Computed values

PBE+D3 predicts that LaZn2 (No. 74) has an atomic volume of 21.6 A^3/atom. Experimentally, it has a volume of 23.00 Å³/atom (diffraction).

optB88-vdW predicts that half-Heusler LiMgBi (F-43m) has a Hill shear modulus of 21.87 GPa, a Young's modulus E in the Hill approximation of 53.57 GPa, a C11 of 56.36 GPa, a C12 of 20.48 GPa and a C44 of 24.96 GPa.

WC predicts that an isolated sheet of lead selenite (PbSeO3) (biaxial strain ε_∥ = +1.5%) has a calculated minimum direct energy gap of 3.764 eV.

DFT-PBEsol gives zinc telluride (ZnTe) (No. 216) (remark: doubtful) a static ε_r of 11.5. Experimentally, it has a static permittivity of 10.1 (zincblende, single crystal).

DFT-PBE predicts that ordered Sc0.5In0.25Ga0.25N (No. 25) has a cell parameter a of 3.207 Å, a lattice constant b of 4.555 Å, a cell parameter along the c axis of 6.320 Å, a ρ of 5.944 g/cc and an avg. NN distance r_NN of 2.213 Å.

PET-OMat-S (machine-learned potential) gives strontium gallium tantalate (Sr2GaTaO6) (No. 87) (under uniaxial strain of -3% in the [001] direction, other dimensions fixed) a strain energy of 10.41 meV/atom and a uniaxial normal stress (compression negative) of -9.239 GPa.

PET-OMat-S (machine-learned potential) gives Ac2ZnGe (No. 225) an atomic volume of 29.5 A^3/atom.

PBE+D3(BJ) predicts that InGaO3 (No. 155) ((0001)-plane biaxial strain: -2.25%, cell clamped out of plane) has an average electron effective mass of 0.19 m_e.

DFT-PBE predicts that gallium antimonide (GaSb) (No. 187) has an atomic volume of 24.2 A^3/atom.

PBE+U gives MnAl2F9 (No. 63) a largest on-site spin moment of 3.800 μB.

PBE+D3(BJ) predicts that c-boron phosphide has an E − E_WZ of -12.71 meV/atom.

DFT-PBEsol gives Ag3Ni (No. 221) a ρ of 10.54 g/cc, an avg. NN distance r_NN of 2.771 Å, a cell parameter a of 3.919 Å and an Ag-site bond length averaged over the 12 nearest neighbours of 2.771 Å.

DFT (LDA) predicts that Ru2PS2Br (P21) (+0.75% biaxial strain in the (001) plane) has an atomic volume of 15.7 A^3/atom.

DFT-PBE predicts that WGeSiO6 (P2) (+1% biaxial strain in the (001) plane) has a cell parameter a of 4.734 Å, a lattice constant b of 6.518 Å, a cell parameter along the c axis of 5.322 Å, a ρ of 4.214 g/cc, an avg. NN distance r_NN of 1.708 Å and a shortest bond length from Si to its first coordination sphere of 1.638 Å.

PET-OMat-S (machine-learned potential) predicts that ZrWO5 (No. 25) (remark: without LO-TO splitting) has a highest Γ-point phonon frequency of 873 cm⁻¹.

rVV10 predicts that CdGeSe2 (No. 99) has a lowest zone-centre optic mode frequency (negative when imaginary) of -97.28 cm⁻¹.

DFT-HSE06 gives CaMgAsBr (No. 25) (in the CaMgAsI lattice) a calculated bandgap energy of 1.55 eV.

DFT (LDA) predicts that AuAlTeSe (No. 25) (remark: doubtful: it includes the strain energy of another functional's geometry) has a ΔH_f of -0.25 eV atom⁻¹.

DFT-PBEsol gives FeNi (R-3m) a ρ of 8.820 g/cc, an avg. NN distance r_NN of 2.473 Å, a cell parameter a of 2.473 Å, a cell parameter along the c axis of 12.21 Å and a Ni-site bond length averaged over the 12 nearest neighbours of 2.480 Å. In experiments on FeNi (tetrataenite, P4/mmm), the density is 8.28 g/cm³.

DFT (LDA) gives Zr2CN (No. 123) a total DOS at the Fermi energy of 0.242 states/eV per atom and a Fermi velocity averaged over the Fermi surface of 8.062 10⁵ m/s.

PET-OMat-S (machine-learned potential) gives CoPdSi (No. 216) a ΔH_f of -0.41 eV atom⁻¹.

DFT-PBEsol predicts that PtTe (No. 186) has a ρ of 10.37 g/cc, an avg. NN distance r_NN of 2.574 Å, a cell parameter a of 4.003 Å, a cell parameter along the c axis of 7.443 Å and a minimum distance from Pt to any other atom of 2.574 Å.

DFT-PBEsol gives β-quartz germanium dioxide an average electron effective mass of 0.39 m_e.

PET-OMAD-S (machine-learned potential) gives Li7BiO6 (No. 146) an atomic volume of 9.8 A^3/atom.

PET-MAD-S 1.6 (machine-learned potential) gives InGa2NSb2 (I-4m2) a ΔH_f of 0.14 eV atom⁻¹.

PET-OMat-S (machine-learned potential) gives L12 NbRu3 (Pm-3m) a polycrystalline P-wave velocity of 6.026 km s⁻¹, a transverse sound velocity v_t of the polycrystalline aggregate of 3.218 km s⁻¹ and an elastic Debye temperature θ_D of 435.5 K.

PET-OMAD-S (machine-learned potential) gives PtAu (No. 187) an elastic Debye temperature θ_D of 202.8 K.

DFT-PBE gives Cs2VP2 (No. 72) a cell parameter a of 7.887 Å, a lattice constant b of 14.26 Å and a cell parameter along the c axis of 6.190 Å.

WC gives Co2Pt2PdNi (C2/m) (-1% biaxial strain in the (001) plane) a magnetic moment per atom of 0.93 μB/atom.

DFT-PBEsol gives Fe3Co10Pd (P3m1) an atomic volume of 10.9 A^3/atom.

DFT-PBEsol predicts that In4AlBN6 (No. 156) (P = 8 GPa) has a calculated bandgap energy of 0.16 eV.

RPBE+D3 predicts that gallium phosphide (GaP) (No. 216) (in the GaAs lattice) has a Hill shear modulus of 43.34 GPa, a Young's modulus E in the Hill approximation of 98.17 GPa, a C11 of 87.85 GPa, a C12 of 22.87 GPa and a C44 of 52.57 GPa. As measured, unstrained GaP (F-43m) has a shear modulus of 56 GPa (polycrystal, 298 K), a Young's modulus of 140 GPa, a C11 of 140 GPa and a C44 of 70.33 GPa (single crystal, 300 K). As measured, unstrained GaP (cubic, F-43m) has a C12 of 62.5 GPa (single crystal).